With r²SCAN, we obtain for ZrTaW2Ge2 (P4mm) (on the lattice of ZrTaV2Ge2) a density of states within about 0.2 eV of the Fermi energy of 0.479 states/eV per atom.

With optB88-vdW, we obtain for fluorite-type LuH2 (Fm-3m) (+1.5% shear strain between [001] and [110]) a theoretical VBM–CBM gap of 0.0 eV. Experiment gives unstrained LuH2 (cubic fluorite, Fm-3m) a band gap of 0 eV (metallic, no gap).

With DD-PBE0, we obtain for Bi1 K1 S1 Te1 (R3m) a theoretical VBM–CBM gap of 2.1 eV.

With WC, we obtain for chalcopyrite CuAlSe2 a theoretical VBM–CBM gap of 0.9 eV. In experiments on it, the band gap is 2.5 eV (optical absorption and thermoreflectance).

Calculations on N6 Zn1 (P2_1/c) (biaxial ε_∥ = +2%, (001) plane) with r²SCAN+D3(BJ) (remark: without LO-TO splitting) yield a highest optical phonon frequency at Γ of 2272 cm-1.

Calculations on SrMgZn5 (I-4m2) with PET-MAD-S 1.6 (machine-learned potential) yield an elastic modulus C44 of 18.82 GPa, an isotropic Poisson ratio (VRH) of 0.279, a longitudinal wave speed c_L in a polycrystal of 4.034 km s⁻¹, a transverse wave speed c_T in a polycrystalline solid of 2.234 km s⁻¹ and a θ_D from elastic constants of 280.3 K.

With HSE06+D3(BJ), we obtain for ordered Hf0.5Zr0.5SeTe (P-3m1) (biaxial ε_∥ = -0.5%, (0001) plane) a theoretical VBM–CBM gap of 0.0 eV.

With r²SCAN, we obtain for C1 Lu3 Mg1 (Pm-3m) a ΔH_f of -0.3 eV atom⁻¹.

With PBEsol, we obtain for Al1 Li1 Mg1 O3 (Imm2) (remark: without LO-TO splitting) a highest optical phonon frequency at Γ of 637 cm-1.

Calculations on Hf1 Si6 Ta1 Ti1 (P2) with PBEsol (remark: without LO-TO splitting) yield a highest optical phonon frequency at Γ of 400 cm-1.

Calculations on Mg2Y2LuIn (P-3m1) with PBEsol yield a density of states within about 0.4 eV of the Fermi energy of 0.799 states/eV per atom, a shear modulus (VRH average) of 31.10 GPa, a VRH-averaged elastic modulus E of 77.98 GPa, an elastic modulus C11 of 114.9 GPa, an elastic modulus C12 of 31.18 GPa and an elastic modulus C13 of 15.31 GPa.

Calculations on Ta1 V2 (Cmcm) with r²SCAN yield a density of states within about 0.2 eV of the Fermi energy of 1.536 states/eV per atom.

With r²SCAN, we obtain for Ag3 Bi1 Te4 (C2/m) a theoretical density of 7.757 g/cm3, an avg. NN distance r_NN of 2.861 Å, a unit-cell edge length a of 11.78 Å, a b lattice parameter of 8.539 Å, a length of lattice vector c of 4.441 Å and an angle β between the conventional lattice vectors a and c of 90.08 °.

Calculations on TiNb3C3 (R3m) with PBEsol yield a volume per atom of 12 Å3/atom.

Calculations on Rh1 Ta1 (P4/nmm) with SCAN yield a density of states within about 0.2 eV of the Fermi energy of 0.755 states/eV per atom and an avg. Fermi velocity v_F of 3.706 10⁵ m/s.

Calculations on Sc2InGaN4 (R3m) (+2.4% uniaxial strain along [0001]) with PBEsol on HSE06 bands+SOC yield a directionally averaged electron mobility at 300 K of 249.7 cm2/V·s, an electron mobility parallel to the applied stress at 300 K of 230.7 cm2/V·s, a μ_n (⊥ stress, avg., 300 K) of 259.2 cm2/V·s, a directionally averaged hole mobility at 300 K of 87.04 cm2/V·s, a hole mobility parallel to the applied stress at 300 K of 14.12 cm2/V·s and a 300 K mobility of holes averaged over directions perpendicular to the stress of 123.5 cm2/V·s.

Calculations on MgCdSn2As4 (I-4) with r²SCAN yield a unit-cell edge length a of 6.118 Å, a length of lattice vector c of 11.97 Å, a theoretical density of 4.996 g/cm3 and an avg. NN distance r_NN of 2.624 Å.

With HSE06, we obtain for C6 Si5 Sn1 (Pmm2) a theoretical VBM–CBM gap of 1.7 eV.

With SevenNet-l3i5 (machine-learned potential), we obtain for Ni2 O4 Pb1 (Fd-3m) (remark: without LO-TO splitting) a highest optical phonon frequency at Γ of 500 cm-1.

Calculations on PdAu2 (C2/m) with EAM (force field) yield a lowest zone-center optical phonon frequency (negative if imaginary) of 71.97 cm-1.

With rVV10, we obtain for In1 Sb1 Te3 (R3m) (+1.5% shear deformation between [1-100] and [0001]) a theoretical VBM–CBM gap of 0.0 eV.

Calculations on ordered Cd0.5Zn0.5SiAs2 (I-4) (biaxial ε_∥ = +1%, (100) plane) with r²SCAN yield a ΔE vs. the undeformed cell of 1.571 meV per atom and an average in-plane normal stress (+ tensile, − compressive) of 1.095 GPa.

Calculations on ordered In0.5Ga0.5Se (P2_1/m) with HLE16 (remark: doubtful) yield an average high-frequency dielectric constant of 6.304 and a static refractive index n(0) averaged over directions of 2.511.

With r²SCAN+rVV10, we obtain for Sc4In2N (I4/mmm) a volume per atom of 20 Å3/atom.

Calculations on B19 WIr (biaxial ε_∥ = +0.75%, (100) plane) with PET-OMat-S (machine-learned potential) yield a volume per atom of 15 Å3/atom. Experiment gives unstrained WIr (Pmma) a volume of 14.78 Å³/atom (diffraction).

With SevenNet-0 (machine-learned potential), we obtain for Mo5 Sc1 (C2/m) (biaxial ε_∥ = -0.75%, (001) plane) (remark: without LO-TO splitting) a highest optical phonon frequency at Γ of 233 cm-1.

Calculations on Cl6 Sr1 Th1 (R-3) (+1.5% shear deformation between [11-20] and [0001]) with r²SCAN yield a lowest zone-center optical phonon frequency (negative if imaginary) of 51.34 cm-1, an average high-frequency dielectric constant of 2.764 and a static refractive index n(0) averaged over directions of 1.663.

Calculations on Si1 Zr1 (F-43m) with RPA@r²SCAN yield a ΔH_f of 0.5 eV atom⁻¹. In experiments on Si1 Zr1 (orthorhombic), the formation enthalpy is -35.4 kcal/mol.

With optB88-vdW, we obtain for C1 Nb2 O3 Zr2 (Cmmm) (in the Zr2Nb2CN3 lattice) a density of states within about 0.2 eV of the Fermi energy of 0.470 states/eV per atom.

With HSE06, we obtain for chalcopyrite AgInSe2 (I-42d) a unit-cell edge length a of 6.169 Å, a length of lattice vector c of 11.89 Å, a theoretical density of 5.587 g/cm3, an avg. NN distance r_NN of 2.622 Å, a shortest center-to-vertex distance in the Se coordination polyhedron of 2.605 Å and a d_max from Se to its first coordination shell of 2.675 Å. As measured, it has a = 6.109 Å (chalcopyrite) and a density of 5.81 g/cm³ (chalcopyrite, X-ray).

With rSCAN, we obtain for Ni1 Sc2 Zn3 (R-3m) (remark: doubtful: it includes the strain energy of another functional's geometry) a ΔH_f of -0.4 eV atom⁻¹.

Calculations on CrPb2 (P6222) with r²SCAN (remark: not the ground state) yield a density of states within about 0.2 eV of the Fermi energy of 0.507 states/eV per atom, a spin polarization near E_F of 9.77 % and a largest single-site spin moment (m_max) of 4.389 μ_B.